| crystal | symmetry | case | theory | remark | result | experimental value |
|---|---|---|---|---|---|---|
| ordered Ge0.75Si0.25C | P-6m2 | - | DD-PBE0 | - | computed widest DOS gap near the Fermi level EF 2.150 eV; computed gap between the highest occupied and lowest unoccupied levels 2.150 eV | - |
| W8Nb2Ta | C2/m | (001) face, 13.7 Å film | HSE06 | - | average DOS within approximately ±0.2 eV of the Fermi level 0.515 states/eV per atom | - |
| YScAl4 | F-43m | Zr substituting for Sc, 1 in 8 | r2SCAN | - | cell length a 7.709 Å; average bond length at the dopant site (16 nearest neighbors) 3.221 Å; change in average atomic volume -0.219 % | - |
| strontium yttrate | Fd-3m | - | r2SCAN | - | atomic volume 16.7 Å³ per atom | SrY2O4 (Pnma): volume 14.58 Å³/atom (diffraction) |
| Zn2Au2YSr | C2/m | - | HSE06 | - | atomic volume 23.4 Å³ per atom | - |
| beta-tellurium(VI) oxide | - | (10-10) face, 7.2 Å film | HSE06 | - | surface formation energy 1.36 J/m2 | - |
| PtNi2Cu3 | P3m1 | - | EAM (force field) | - | bulk modulus B 147 GPa | - |
| AgAu2 | Pnma | - | vdW-DF-C09 | - | ΔHf -0.05 eV atom⁻¹ | - |
| PbTe3 | P4/nmm | (100) face, 6.7 Å film | r²SCAN+rVV10 | doubtful: it includes the strain energy of another functional's geometry | surface formation energy 0.40 J/m2 | - |
| Al2Ga5As6Sb | R3m | - | r2SCAN | - | cell length a 4.060 Å; c-axis lattice parameter 69.68 Å | - |
| TiCu2Rb2Te4 | C222 | - | HISS | - | computed widest DOS gap near the Fermi level EF 1.737 eV; computed gap between the highest occupied and lowest unoccupied levels 1.737 eV | - |
| Cs3Cd3SCl5Br3 | Cm | far pair | PBEsol | - | computed widest DOS gap near the Fermi level EF 1.196 eV; computed gap between the highest occupied and lowest unoccupied levels 1.196 eV | - |
| Cu4MnS5 | I-4 | (100) face, 4.0 Å film | BEEF-vdW | doubtful: it includes the strain energy of another functional's geometry | surface formation energy 0.44 J/m2 | - |
| Al4Cu3Co | P4/mmm | (110) face, 8.2 Å film | HSE06 | - | net spin moment 0.15 Bohr magnetons per atom | - |
| In4AlP4Sb | Cm | - | vdW-DF-cx | - | computed electronic band gap 0.00 eV | - |
| RbFe2Te3 | C2221 | Mn substituting for Fe, 1 in 8 | PBEsol | - | substitution energy -0.38 eV | - |